Simulation summary

Formula	Symmetry	Case	Method	Remark	Result	lab value
Fe2Co3Ni3	R-3m	-	RPBE	doubtful: it includes the strain energy of another functional's geometry	formation energy 0.09 eV/atom	-
Si3N2O3	Cmc21	-	HSE06@PBE	-	calculated band gap 4.70 eV	-
GaN	Fm-3m	on the lattice of AlN	r2SCAN	-	mean distance to the nearest neighbour 2.017 Å; mean distance from the Ga site to its 6 nearest neighbours 2.017 Å	-
cubic Ti	Im$\bar{3}$m, no. 229	-	LDA (VWN)	-	density of states at the Fermi level 2.039 states/eV per atom; mean Fermi velocity 3.161 10⁵ m/s	-
magnesite (MgCO$_{3}$)	-	-	PBEsol	-	volume 9.3 Å³/atom	volume = 9.31 Å³/atom (diffraction)
monoclinic Li$_{2}$Mn$_{2}$B$_{2}$O$_{7}$	P2$_{1}$/m, no. 11	-	r2SCAN	-	magnetic moment 0.61 μB/atom	-
monoclinic Pb$_{3}$Ge$_{5}$	Pm, no. 6	-	PBEsol	-	volume 29.1 Å³/atom	-
MgSn$_{2}$O$_{3}$	-	nanosheet, uniaxial Δa/a$_{0}$ = +1%, with a the shortest lattice vector	PBE	-	ionization potential 4.90 eV	-
cubic perovskite SrHfS$_{3}$	-	-	LAK	without LO-TO splitting	highest zone-center phonon 342 cm-1	-
tetragonal Tl$_{3}$ZnCl$_{5}$	I4/mcm, no. 140	-	HSE06@PBE	-	calculated smallest direct gap 3.959 eV	-
hexagonal Zn$_{2}$PBr	P$\bar{6}$m2, no. 187	-	revTPSS	-	formation energy -0.03 eV/atom	-
tetrataenite (NiFe)	-	uniaxial [100] strain of +0.5%	EAM (force field)	-	volume 10.3 Å³/atom	unstrained NiFe (P4/mmm): volume = 11.49 Å³/atom (diffraction)
trigonal CoPdCu	P$\bar{3}$m1, no. 164	-	r2SCAN	doubtful: it includes the strain energy of another functional's geometry	formation energy 0.09 eV/atom	-
honeycomb Na$_{2}$IrO$_{3}$	-	ε = +2.4% along [010], all other strain components zero	PBEsol	-	magnetic moment 0.16 μB/atom	-
monoclinic PbZnS$_{2}$	Cm, no. 8	-	vdW-DF-cx	-	formation energy -0.66 eV/atom	-
trigonal HfSnS$_{2}$Se$_{2}$	P3m1, no. 156	-	MACE-MPA-0+D3(BJ) (machine-learned potential)	-	lowest optical phonon at the zone centre (negative if imaginary) 15.42 cm⁻¹	-